Crystal & Symmetry & Functional & Remark & Result & measured \\
\hline
crocoite (lead chromate) & - & rev-vdW-DF2 & - & calculated minimum direct band gap 1.89 eV & band gap = 2.3 eV \\
Pb$_4$V$_2$O$_4$(Se$_2$O$_5$)(SeO$_3$)$_4$ & Fdd2, No. 43 & BLYP & - & volume 17.8 A^3/atom & volume = 15.07 Å³/atom (296 K, diffraction) \\
PdCrO2 & R-3m & hybrid DFT (HSE06) & - & G$_{iso}$ 79.6 GPa; polycrystalline Young's modulus E 210 GPa; isotropic Poisson's ratio 0.319; second-order elastic constant C$_{11}$ 269 GPa; second-order elastic constant C$_{12}$ 103 GPa; second-order elastic constant C$_{13}$ 133 GPa & - \\
beta-sodium disulfide & - & r2SCAN+rVV10 & - & cohesive energy (E$_c$) 3.12 eV/atom & - \\
3C-SiC & F-43m & BEEF-vdW & - & calculated minimum direct band gap 4.71 eV & smallest direct gap = 6.0 eV (cubic, 300 K) \\
zinc-blende cadmium sulfide & F-43m, No. 216 & vdW-DF-cx & - & bulk modulus 60 GPa & CdS (P63mc): bulk modulus = 59 GPa \\
tetragonal potassium superoxide & I4/mmm, No. 139 & AM05 & - & cell parameter a 3.926 Å; unit-cell parameter c 6.679 Å & a = 5.7 Å (tI6) \\
A15 Nb3Al & Pm-3n & PBE0 & - & local spin moment on Nb 0.00 μB & - \\
rock-salt europium sulfide & - & DFT (PBEsol) & - & G$_{iso}$ 44.4 GPa; polycrystalline Young's modulus E 107 GPa; isotropic Poisson's ratio 0.205; second-order elastic constant C$_{11}$ 164 GPa; second-order elastic constant C$_{12}$ 8.9 GPa; second-order elastic constant C$_{13}$ 8.9 GPa & C11 = 131 GPa (cubic, 77 K), C12 = 11 GPa (cubic, 77 K) \\
D024 ZrPd$_3$ & - & BEEF-vdW & - & cell parameter a 5.720 Å; unit-cell parameter c 9.408 Å & a = 5.612, c = 9.232 Å (D0_24) \\
LiNiPO4 & Pnma & LAK & - & E$_f$ -2.28 eV/atom & - \\
α-manganese molybdate & - & DFT (LDA) & it relaxed far from the starting structure; in its own antiferromagnetic order & total magnetic moment per atom 0.00 μB/atom & - \\
half-Heusler HoNiSb & - & r2SCAN+rVV10 & - & volume 20.4 A^3/atom & volume = 20.74 Å³/atom (diffraction) \\
mullite-type Bi$_2$Ga$_4$O$_9$ & - & revPBE+D3 & - & bulk modulus 90 GPa & bulk modulus = 102 GPa (synchrotron powder XRD in diamond anvil cell) \\
Na$_3$WO$_4$Cl & P4/nmm, No. 129 & rVV10 & - & cell parameter a 7.498 Å; unit-cell parameter c 5.321 Å & a = 7.518, c = 5.36 Å (293 K, diffraction) \\
rhombohedral bismuth telluride & - & DFT (LDA) & - & bulk modulus 41 GPa & bulk modulus = 37.4 GPa (at room temperature) \\
orthorhombic holmium orthoferrite & - & revPBE & - & E$_f$ -2.29 eV/atom & formation enthalpy = -1389 kJ/mol, or -2.879 eV/atom (compiled experimental thermochemistry) \\
MgBr$_2$ (magnesium bromide) & P-3m1, No. 164 & vdW-DF3-opt2 & - & volume 26.4 A^3/atom & - \\
Cu$_2$ZnSnSe$_4$ (CZTSe) & I-42m, No. 121 & r2SCAN+D3 & - & E$_f$ -0.45 eV/atom & Cu2ZnSnSe4 (I-4): formation enthalpy = -392 kJ/mol (calorimetry of direct synthesis from the elements) \\
bowieite (rhodium(III) sulfide) & - & vdW-DF2 & - & cell parameter a 8.849 Å; lattice parameter b 6.229 Å; unit-cell parameter c 6.402 Å & a = 8.462, b = 5.985, c = 6.138 Å (diffraction, on the paper's own axes) \\
Eu (europium) & Im-3m, No. 229 & hybrid DFT (HSE06) & - & volume 49.7 A^3/atom & - \\
CuCd(SeO$_3$)$_2$ & P2$_1$/c, No. 14 & MS2 & in its own antiferromagnetic order & total magnetic moment per atom 0.00 μB/atom & - \\
Hf2SnC MAX phase & P63/mmc & SCAN & - & G$_{iso}$ 94.0 GPa; polycrystalline Young's modulus E 234 GPa; isotropic Poisson's ratio 0.246; second-order elastic constant C$_{11}$ 263 GPa; second-order elastic constant C$_{12}$ 75.8 GPa; second-order elastic constant C$_{13}$ 109 GPa & Young's modulus = 237 GPa \\
ZrB$_{12}$ (zirconium dodecaboride) & Fm-3m, No. 225 & hybrid DFT (HSE06) & - & cell parameter a 7.369 Å & a = 7.408 Å (cubic) \\